PBEsol gives the CaF2-type PtAl2 (110) surface (t_film = 12.5 Å) (remark: doubtful: the k-mesh, or the interpolation on it, may be too coarse) a density of states within about 0.2 eV of the Fermi level of 0.423 states/eV per atom.

PBEsol gives the (110) surface of Al2Ru (space group Fm-3m) (10.2 Å film) a density of states within about 0.2 eV of the Fermi level of 0.450 states/eV per atom.

MEAM (force field) predicts that the TiN (110) surface (t_film = 8.9 Å) has a surface energy of 2.4 J/m².

PBEsol predicts that a S substitutional on I (SI) (4-fold site) in Li4SrSe2I2 (space group P4/mmm) (sublattice concentration 1/8) has a calculated widest gap near the Fermi level of 2.459 eV and a calculated gap between filled and empty levels of 0.000 eV.

PBE predicts that Cd6TeS3Se2 (space group Cm) has a transverse speed of sound in a polycrystal of 1.735 km/s and an elastic Debye temperature of 189.4 K.

PBE gives the (11-20) facet of nickeline (NiAs) (space group P63/mmc) (t_film = 9.1 Å) a density of states within about 0.4 eV of the Fermi level of 0.583 states/eV per atom.

vdW-DF-cx gives a neutral Sn vacancy (VSn) (site 2 of 2) in Si3GeSn2 (space group P3m1) (24-atom cell, chemical potentials of the pure elements) (remark: doubtful: it includes the strain energy of another functional's geometry) a defect formation energy of -0.4 eV.

r²SCAN predicts that Zr substituting for Ti (next to 3 S and 3 Se) in Ti3SeS2 (space group Cm) (1 in 18) has a density of states within about 0.4 eV of the Fermi level of 0.260 states/eV per atom.

revPBE predicts that KNaTaNbO6 (space group Pmmm) (remark: doubtful: the cell and its end members may not have kept one structure) has an energy of mixing from K2TaNbO6 and Na2TaNbO6 in the P4/mmm structure of 1.828 meV/atom.

HSEsol gives the ZrGeO4 (100) surface (space group I-4m2) (t_film = 5.8 Å) a calculated smallest direct gap of 4.223 eV.

In experiments on bulk SnS2 (4-layer polytype, P63mc), the band gap is 2.22 eV (optical absorption). HSE06@PBE gives a sheet of 4H-SnS2 (space group P63mc) (1 layer) a calculated band gap of 2.4 eV.

HSE06@PBE predicts that a sheet of SnGeSe2 (space group Pmc21) (2 layers) (remark: doubtful) has an electron affinity of 3.8 eV.